When a neutral Hᵢ center in BiAuOS [Cmme] (calculated in a cell of 32 atoms) is calculated with r²SCAN, the density of states within about 0.4 eV of the Fermi level is 0.089 states/eV per atom.
When an O_N center (5-fold site) in Nb₄N₅ [I4/m] (site fraction 1/20) is calculated with WC (remark: doubtful: it includes the strain energy of another functional's geometry), the substitution energy is -1.6 eV.
When a neutral P_Cu center (next to 10 Cu and 2 P) in Cu₈P [I4/mmm] (calculated in a cell of 27 atoms) is calculated with vdW-DF, the density of states within about 0.4 eV of the Fermi level is 0.305 states/eV per atom.
When the (010) surface of Pb3S2Se [P21/m] (6.0 Å film) is calculated with GGA-PBEsol, the ionization energy is 4.4 eV.
We ran DFT-LDA on cubic FeBaO₃ and found that its net moment is 0.7 μB/atom. In experiments on it, the saturation moment per atom is 0.7 μB (cubic perovskite, powder, in a saturating field, magnetisation).
We ran DFT-LDA on a neutral V_Rb center in Mg₄RbSb₃ [R-3m] (32-atom supercell, referenced to the pure elements) and found that its defect formation energy is 2.6 eV.
We ran r²SCAN on Nb₂TiC [Pmn2₁] and found that its volume is 15 Å³/atom.
We ran HSE06+D3(BJ) on a sheet of MoWS₄ [Cmm2] (1-layer) and found that its electron affinity is 4.0 eV.